formula, symmetry, lab value, theory, result
cadmium hydroxychloride, P63mc, volume 14.87 Å³/atom (diffraction), r²SCAN+D4, V/N 15 Å3/atom
NpRh2Si2, Fmmm, -, PBE, theoretical band-gap energy 0.0 eV
BaMnCuAs2, P4/nmm, -, r2SCAN, V/N 22 Å3/atom
Sc2Ti2B5C, P-3m1, -, r2SCAN, formation energy -0.9 eV/atom
ordered Mg0.5Cd0.5Te, P-4m2, -, r²SCAN+rVV10, magnetic moment 0.0 μB/atom
MgIn2Te4, I-4, -, HSE06, theoretical band-gap energy 2.0 eV
manganese tetraboride, Pnnm, MnB4 (monoclinic): density 4.45 g/cm³ (theoretical density), r2SCAN, density 4.53 g/cm^3; formation energy with respect to competing phases -34 meV/atom; cohesion energy 5.83 eV/atom; D(EF) 0.05 per eV per atom
Cu1 F6 K2 Li1, Fm-3m, -, r2SCAN, formation energy -2.6 eV/atom
RhPtGa2, Fm-3m, -, PBE, density 12.37 g/cm^3; formation energy with respect to competing phases 108 meV/atom; cohesion energy 4.66 eV/atom; D(EF) 0.79 per eV per atom
SrFeBe2H8, P-3m1, -, r2SCAN, V/N 8 Å3/atom
FeReN2, P63/mmc, -, r2SCAN, largest site-resolved magnetic moment 3.08 μ_B; spontaneous magnetization 0.94 T; abs((N_↑ − N_↓)/(N_↑ + N_↓)) at EF 68 %; energy advantage of parallel spin alignment over the best alternative arrangement 12 meV per magnetic atom
Cl10 Mn7 S2, C2/m, -, r²SCAN+U, largest site-resolved magnetic moment 4.47 μ_B; spontaneous magnetization 0.00 T; energy advantage of parallel spin alignment over the best alternative arrangement -18 meV per magnetic atom